Calculations on tetragonal Sn<sub>3</sub>Si (P-4m2) with SevenNet-0 (machine-learned potential) yield a formation energy of 0.12 eV per atom. With PET-OMAD-S (machine-learned potential), we obtain for cubic Sn<sub>3</sub>PbTe<sub>4</sub> (Pm-3m) a volume of 31.7 Å³ per atom. Calculations on trigonal Sc<sub>2</sub>GeSb<sub>2</sub>Se<sub>7</sub> (P-3m1) with HSEsol yield a calculated smallest direct gap of 0.719 eV. Calculations on orthorhombic W<sub>2</sub>MoVS<sub>8</sub> (Pmm2) (-1.5% biaxial strain in the (010) plane) with PBE+D3(BJ) yield a density of states within about 0.4 eV of the Fermi level of 0.242 states/eV per atom, an energy relative to the unstrained cell of 7.061 meV/atom and a mean in-plane stress, positive in tension of -4.441 GPa. Calculations on RuPtAg2Al8 (C2) with PET-OMat-S (machine-learned potential) yield a formation energy of -0.23 eV per atom. Calculations on tetragonal LuIn<sub>2</sub>Ga (P4/mmm) (+1.6% uniaxial strain along [100], other dimensions held) with WC yield a density of states within about 0.2 eV of the Fermi level of 0.395 states/eV per atom and a mean Fermi velocity of 7.529 10⁵ m/s. Calculations on RbCdSb (P4/nmm) (-1.2% biaxial strain in the (001) plane) with rSCAN yield an energy relative to the unstrained cell of 1.581 meV/atom and a mean in-plane stress, positive in tension of -0.596 GPa. Calculations on tetragonal niobium arsenide (I4<sub>1</sub>md) with r²SCAN yield a density of 7.931 g/cm³, a mean distance to the nearest neighbour of 2.623 Å, a lattice constant a of 3.456 Å, a lattice constant c of 11.77 Å and a mean distance from the Nb site to its 6 nearest neighbours of 2.627 Å. When NbAs (I41md) is measured, the density is 7.93 g/cm³ (tetragonal) and a = 3.454, c = 11.684 Å (tetragonal, powder, 300 K, synchrotron XRD). With AM05, we obtain for epsilon-cobalt monosilicide a volume of 10.5 Å³ per atom. With GGA-PBEsol, we obtain for cubic yttria a lattice constant a of 10.54 Å, a density of 5.119 g/cm³, a mean distance to the nearest neighbour of 2.241 Å and a shortest distance from Y to another atom of 2.238 Å. Experiment gives it a = 10.61 Å (cubic bixbyite, ceramic, 300 K, XRD) and a density of 5.03 g/cm³ (cubic, theoretical density). With GGA-PBE, we obtain for monoclinic In<sub>3</sub>Al<sub>3</sub>As<sub>3</sub>Bi<sub>2</sub>Sb (Cm) a formation energy of -0.10 eV per atom. Calculations on CoIn2 (C2/c) with PW91 (remark: doubtful) yield a density of states within about 0.4 eV of the Fermi level of 0.818 states/eV per atom. Calculations on trigonal Sn<sub>2</sub>ZrS<sub>5</sub>Se (P3m1) with rev-vdW-DF2 yield a calculated smallest direct gap of 1.066 eV. Calculations on monoclinic Na<sub>2</sub>LaYO<sub>4</sub> (C2/m) (-1% uniaxial strain along [100]) with SevenNet-l3i5 (machine-learned potential) yield an energy relative to the unstrained cell of 0.401 meV/atom and a uniaxial stress, positive in tension of -0.832 GPa. With r²SCAN, we obtain for rhombohedral InAlSb<sub>2</sub> (R3m) (+6.75% shear strain between [1-100] and [0001]) (remark: without LO-TO splitting) a highest zone-center phonon frequency of 310 cm⁻¹. Calculations on monoclinic Nb<sub>3</sub>AsP<sub>2</sub> (Cm) (Cm order with 25% unlike pairs) with GGA-PBEsol yield a density of states within about 0.4 eV of the Fermi level of 0.276 states/eV per atom and an energy relative to the Cm order with 42% unlike pairs of -4.100 meV/atom. With PBE+D3(BJ), we obtain for rhombohedral Al<sub>2</sub>NP (R3m) (-2% biaxial strain in the (0001) plane) a volume of 14.4 Å³ per atom. With GGA-PBEsol, we obtain for orthorhombic Sr<sub>2</sub>InMnO<sub>5</sub>F (Pmmm) (remark: not the ground state; without LO-TO splitting) a highest zone-center phonon frequency of 841 cm⁻¹. With GGA-PBE, we obtain for rhombohedral LaInSeTe (R3m) an elastic Debye temperature of 181.3 K. Calculations on hexagonal LiCo<sub>6</sub>P<sub>4</sub> (P-6m2) with revTPSS yield a density of states within about 0.4 eV of the Fermi level of 0.542 states/eV per atom. With GGA-PBEsol, we obtain for MgCd2ZnS4 (P3m1) (+1.5% biaxial strain in the (0001) plane) (remark: without LO-TO splitting) a highest zone-center phonon frequency of 366 cm⁻¹. With DFT-LDA, we obtain for tetragonal Pt<sub>2</sub>GeSi (P4/mmm) a volume of 15.0 Å³ per atom. With HSE06@PBE, we obtain for Hf2ZrGeSi2N8 (C2) (+2% uniaxial strain along [010]) a calculated band gap of 3.01 eV. With GGA-PBE, we obtain for wurtzite gallium nitride a calculated band gap of 1.61 eV. In the lab, it shows a band gap of 3.5 eV (wurtzite, 300 K).